Calculated properties

r²SCAN run on half-Heusler HfPdSn (F-43m, cubic) finished: volume = 21.1 Å³ per atom; vs expt.: volume 20.83 Å³/atom (diffraction)
MS2 run on IrSi3 (iridium trisilicide) (P6_3mc, hexagonal) finished: volume = 15.2 Å³ per atom; vs expt.: volume 13.57 Å³/atom (diffraction)
LAK run on CeCoIn5 (P4/mmm) finished: volume = 25.1 Å³ per atom; vs expt.: volume 22.80 Å³/atom (diffraction)
OFR2 run on C15 ZrCr2 (Fd-3m) finished: volume = 14.8 Å³ per atom; vs expt.: volume 15.65 Å³/atom (diffraction)
r2SCAN+rVV10 run on Li2Pt3B (P4_332, cubic) finished: volume = 12.9 Å³ per atom; vs expt.: volume 12.84 Å³/atom (diffraction)
vdW-DF-cx run on cubic Hf3N4 (I-43d) finished: volume = 10.6 Å³ per atom; vs expt.: volume 10.75 Å³/atom (diffraction)
r²SCAN run on CuInTe2 (copper indium telluride) (I-42d, tetragonal) finished: volume = 30.3 Å³ per atom; vs expt.: volume 29.33 Å³/atom (diffraction)
vdW-DF-cx run on orthorhombic chromium monoboride finished: volume = 8.2 Å³ per atom; vs expt.: volume 8.55 Å³/atom (diffraction)
MS2 run on MnSn2 (manganese distannide) (I4/mcm, tetragonal) finished: volume = 20.0 Å³ per atom; vs expt.: volume 19.94 Å³/atom (157 K, diffraction)
HSE06+D3 run on rock-salt rubidium bromide finished: volume = 39.1 Å³ per atom; vs expt.: volume 40.65 Å³/atom (diffraction)
LAK run on Y2Mo4O15 (P2_1/c, monoclinic) finished: volume = 16.1 Å³ per atom; vs expt.: volume 15.79 Å³/atom (293 K, diffraction)
vdW-DF2 run on D024 HfPd3 (P6_3/mmc, hexagonal) finished: volume = 17.5 Å³ per atom; vs expt.: volume 15.57 Å³/atom (diffraction)
BEEF-vdW run on orthorhombic strontium plumbate (Pnma, orthorhombic) finished: volume = 15.6 Å³ per atom; vs expt.: volume 14.54 Å³/atom (diffraction)
PET-OMATPES (a learned potential that was trained on r2SCAN), at its own relaxed structure and not DFT's run on hexagonal tetraphosphorus decaoxide finished: volume = 14.5 Å³ per atom; vs expt.: volume 14.59 Å³/atom (diffraction)
LAK run on B2 ZrRu (Pm-3m, cubic) finished: volume = 18.1 Å³ per atom; vs expt.: volume 17.21 Å³/atom (diffraction)
optB86b-vdW run on Na2Ti3O7 (sodium trititanate) (P2_1/m, monoclinic) finished: volume = 12.1 Å³ per atom; vs expt.: volume 12.16 Å³/atom (diffraction)
r2SCAN, at 300 K with vibrations run on wolframite indium tantalate finished: volume = 12.2 Å³ per atom; vs expt.: volume 11.98 Å³/atom (diffraction)
rev-vdW-DF2 run on rock-salt HfN (Fm-3m) finished: volume = 11.6 Å³ per atom; vs expt.: volume 11.53 Å³/atom (diffraction)
vdW-DF3-opt2 run on rutile nickel(II) fluoride finished: volume = 11.1 Å³ per atom; vs expt.: volume 11.12 Å³/atom (diffraction)
AM05 run on B1 rubidium chloride finished: volume = 36.9 Å³ per atom; vs expt.: volume 35.60 Å³/atom (diffraction)
r2SCANh run on orthorhombic ZnSiN2 (Pna21) finished: volume = 10.2 Å³ per atom
r2SCAN0 run on chalcopyrite zinc silicon phosphide finished: volume = 18.9 Å³ per atom
vdW-DF2 run on pyrite-type rhodium diselenide (Pa-3, cubic) finished: volume = 21.1 Å³ per atom; vs expt.: volume 17.84 Å³/atom (diffraction)
optB86b-vdW run on LiEuPSe4 (Ama2, orthorhombic) finished: volume = 24.8 Å³ per atom
B3LYP run on rock-salt BaS (Fm-3m) finished: volume = 34.3 Å³ per atom; vs expt.: volume 32.58 Å³/atom (diffraction)
r²SCAN run on rock-salt thorium monocarbide (Fm-3m, cubic) finished: volume = 19.3 Å³ per atom
r2SCAN+D4 run on defect chalcopyrite mercury gallium selenide finished: volume = 25.7 Å³ per atom
PBE run on Mg48Si34O85(OH)62 (Pm, monoclinic) finished: volume = 10.4 Å³ per atom
PBEsol run on Ca12Al14O33 (C12A7) (I-4, tetragonal) finished: volume = 14.5 Å³ per atom
vdW-DF-cx run on ZrSiS (P4/nmm) finished: volume = 16.8 Å³ per atom; vs expt.: volume 16.86 Å³/atom (diffraction)
HSE06 run on CaI2 (P-3m1) finished: volume = 45.9 Å³ per atom
revTPSS run on Ba3ThSe7 (Imm2, orthorhombic) finished: volume = 31.6 Å³ per atom